YAuGe (P6₃mc) was studied in HSE, where its calculated energy gap equals 0.00 eV. Experiment gives it a band gap of 0 eV (a metal, no gap).
Within r²SCAN, Cd₅SSe₃Te (Imm2) is found to have a calculated energy gap of 0.91 eV.
CaCoOS (Cmc2₁) was studied in HISS, where its calculated energy gap equals 4.07 eV.
HfTiTa₂Ge₂ (I4mm) was studied in HSE, where its calculated energy gap equals 0.00 eV.
PH₄Br (P4/nmm) (+1.5% shear strain between [100] and [001]) was studied in HSE06+D3, where its calculated energy gap equals 5.30 eV.
Within r2SCAN+SOC, HfTiIr₂Au₂Ga₂ (P4̄m2) is found to have a calculated energy gap of 0.00 eV.
Within HISS, Ag2CdHfS2Te2 (Fmm2) is found to have a calculated energy gap of 1.67 eV.
Within HISS+SOC, InBiCl₆ (P312) is found to have a calculated energy gap of 3.88 eV.
Al₄NSb₃ (I4̄2m) (+3% uniaxial strain along [110]) was studied in DFT-LDA, where its calculated energy gap equals 0.00 eV.
Within AM05, Cd₂Mg₃S₂Te₃ (R3m) (+2% biaxial strain in the (0001) plane) is found to have a calculated energy gap of 0.80 eV.
CaZnSiTe4 (I-4) was studied in WC, where its calculated energy gap equals 1.49 eV.
Within HSE, Cs2SrCaI2Br4 (I4/mmm) (on the lattice of Cs2SrMnI2Br4) is found to have a calculated energy gap of 5.32 eV.
Within vdW-DF-cx, zircon-type BiVO₄ (+1.5% biaxial strain in the (001) plane) is found to have a calculated energy gap of 2.85 eV.
GaAl₄N₅ (Imm2) (+1% uniaxial strain along [100]) was studied in HSE, where its calculated energy gap equals 4.45 eV.
FeCoNi₂ (P4/mmm) (+2% biaxial strain in the (001) plane, other dimensions held) was studied in DFT-LDA, where its calculated energy gap equals 0.00 eV.
Within GGA-PBEsol, Lu₃AlC (Pm3̄m) (on the lattice of Sc3AlC) is found to have a calculated energy gap of 0.00 eV.
Within DFT-LDA, BiSb₃Te₆ (Cm) is found to have a calculated energy gap of 0.15 eV. Experimentally, BiSb3Te6 (alloy, R-3m) has a band gap of 0.17 eV (FTIR absorption edge).
Within r2SCAN+D4, B1 MgS is found to have a calculated energy gap of 3.47 eV.
trirutile MgTa₂O₆ (+1.5% biaxial strain in the (001) plane) was studied in HSE, where its calculated energy gap equals 4.37 eV. Measurements on unstrained MgTa2O6 (P42/mnm) find a band gap of 4.28 eV (absorption edge in optical transmission).
Within HSE, YAu₅As (P4/mmm) is found to have a calculated energy gap of 0.00 eV.
Hf₂Zr₂CN₃ (Pmm2) was studied in LAK, where its calculated energy gap equals 0.00 eV.
Within DD-RSH-CAM, NaBa₂TaO₅ (Immm) is found to have a calculated energy gap of 5.75 eV.
Within GGA-PBEsol, ZrWV₄ (F4̄3m) is found to have a calculated energy gap of 0.00 eV.
Within HSE, chalcopyrite-type CuPN₂ is found to have a calculated energy gap of 3.31 eV.